{"compound": "Si₂H₄O₂SSe", "space_group": "Pc, no. 7", "method": "HSE06+D3", "computed lowest direct bandgap [eV]": 4.492, "harmonic mean of the directional hole effective masses [m0]": 2.700}
{"compound": "Al₃Ga₂Sc₃P₈", "space_group": "Cmm2, no. 35", "system": "+1.6% biaxial strain parallel to (001), zero out-of-plane strain", "method": "DFT-HSE06", "computed lowest direct bandgap [eV]": 1.754}
{"compound": "Sn₃Cd₄S₂Te₅", "space_group": "Cm, no. 8", "system": "in the unit cell of Pb₄Sn₃S₂Te₅", "method": "DFT-HSE06", "computed lowest direct bandgap [eV]": 1.093}
{"compound": "MoSr₂O₅", "space_group": "C2, no. 5", "system": "in the unit cell of Ca₂MoO₅", "method": "DFT-HSE06", "computed lowest direct bandgap [eV]": 4.598}
{"compound": "WGa₃Sc₃O₁₂", "space_group": "R3, no. 146", "method": "DFT-PBEsol", "computed lowest direct bandgap [eV]": 3.364}
{"compound": "MnGeO₂", "space_group": "Cmc2₁, no. 36", "method": "DFT-HSE06", "computed lowest direct bandgap [eV]": 2.880, "largest atomic spin magnetic moment [μB]": 4.473}
{"compound": "C₆H₆N₂O₂Te", "space_group": "P1̄, no. 2", "method": "DSH", "computed lowest direct bandgap [eV]": 4.305}
{"compound": "Cs2Ca2AsSb", "space_group": "P4mm", "method": "M06-2X", "computed lowest direct bandgap [eV]": 3.982}
{"compound": "Mn2GeSe4", "space_group": "I-42m", "system": "-2.4% uniaxial strain along [001], other dimensions held", "method": "HSE12s", "computed lowest direct bandgap [eV]": 2.408, "largest atomic spin magnetic moment [μB]": 4.422}
{"compound": "C₆H₄INO", "space_group": "P2₁, no. 4", "method": "HSE06+D3(BJ)", "computed lowest direct bandgap [eV]": 2.068}
{"compound": "ZrMgF₆", "space_group": "P4/mmm, no. 123", "system": "+2.4% biaxial strain parallel to (001), zero out-of-plane strain", "method": "PBE0", "computed lowest direct bandgap [eV]": 3.047, "E_strain [meV atom⁻¹]": 14.20, "mean in-plane normal stress in the tension-positive convention [GPa]": 5.276}
{"compound": "Hg₃ZnSTe₃", "space_group": "Pmm2, no. 25", "method": "DFT-HSE06", "computed lowest direct bandgap [eV]": 0.180}
{"compound": "Cd₂Zn₂SSe₃", "space_group": "P4̄2₁m, no. 113", "system": "in the unit cell of Mg₂Zn₂SSe₃", "method": "B3PW91", "computed lowest direct bandgap [eV]": 2.422, "median optical excitation energy [eV]": 6.927}
{"compound": "Cu2HgGeS2Te2", "space_group": "C2", "system": "on the lattice of Cu2HgSnS2Te2", "method": "DFT-HSE06", "computed lowest direct bandgap [eV]": 0.502}
{"compound": "W2SnS5Te", "space_group": "Cm", "method": "DFT (LDA)", "computed lowest direct bandgap [eV]": 0.618}
{"compound": "Al₇PAs₂Sb₄", "space_group": "R3m, no. 160", "method": "GW (G₀W₀@PBEsol)", "computed lowest direct bandgap [eV]": 1.122}
{"compound": "C₂₈H₂₆N₄S₄", "space_group": "P1̄, no. 2", "method": "ωB97X", "computed lowest direct bandgap [eV]": 4.644}
{"compound": "Al₄Ga₂LuP₇", "space_group": "Imm2, no. 44", "method": "MN15", "computed lowest direct bandgap [eV]": 3.311}
{"compound": "HgMgTe₂", "space_group": "Pmn2₁, no. 31", "system": "+1.5% axial strain along [010] at fixed cross-section", "method": "TPSSh", "computed lowest direct bandgap [eV]": 1.227}
{"compound": "Y₂C₃N₆", "space_group": "C2/m, no. 12", "system": "+2.4% biaxial strain parallel to (001), zero out-of-plane strain", "method": "DFT-r2SCAN", "computed lowest direct bandgap [eV]": 2.993}
{"compound": "ZnHgO₂", "space_group": "R3̄m, no. 166", "system": "-0.8% (101̄0) biaxial strain", "method": "WC", "remark": "doubtful: a label or description may not fit the structure that was computed", "computed lowest direct bandgap [eV]": 0.888}
{"compound": "ZrPbN₂", "space_group": "R3̄m, no. 166", "method": "WC", "computed lowest direct bandgap [eV]": 1.123}
{"compound": "TeO₃", "space_group": "R3̄c, no. 167", "system": "+6.75% [11̄00]/[112̄0] shear strain", "method": "GLLB-SC", "computed lowest direct bandgap [eV]": 3.019}
{"compound": "RbVBr6", "space_group": "F-43m", "system": "+4.5% uniaxial strain along [001], other dimensions held", "method": "GLLB-SC", "computed lowest direct bandgap [eV]": 1.017}
{"compound": "Zn₃Cd₃TeS₃Se₂", "space_group": "Cm, no. 8", "method": "evGW0@r2SCAN", "computed lowest direct bandgap [eV]": 1.894}
{"compound": "TlBa₂SbO₆", "space_group": "Fm3̄m, no. 225", "system": "-3% (001) biaxial strain", "method": "r2SCANh", "computed lowest direct bandgap [eV]": 1.393}
{"compound": "In₄S₄TeSe", "space_group": "Cm, no. 8", "method": "HSE06+D3", "computed lowest direct bandgap [eV]": 1.002}
{"compound": "SnNaCl₃", "space_group": "Cm, no. 8", "method": "evGW0@r2SCAN", "computed lowest direct bandgap [eV]": 5.513}
{"compound": "Ga₅InAsSb₅", "space_group": "P3m1, no. 156", "system": "+2.4% [0001] uniaxial strain", "method": "r2SCAN+D3(BJ)", "remark": "doubtful: the gap is so narrow that the bands may be crossed or inverted", "computed lowest direct bandgap [eV]": 0.068}
{"compound": "N", "space_group": "Immm, no. 71", "system": "at p = 1.5 GPa", "method": "HSE06+D3", "computed lowest direct bandgap [eV]": 9.457, "experiment": "N2 (Pa-3): optical gap = 8.5 eV (film, 6 K, VUV absorption)"}
{"compound": "Bi₂SrO₆", "space_group": "P3̄1m, no. 162", "method": "DFT-HSE06", "computed lowest direct bandgap [eV]": 2.850, "median optical excitation energy [eV]": 8.693}
{"compound": "Ca₂GeO₄", "space_group": "I4/mmm, no. 139", "system": "at p = 16 GPa", "method": "DFT-HSE06", "computed lowest direct bandgap [eV]": 6.675, "harmonic mean of the directional hole effective masses [m0]": 1.169}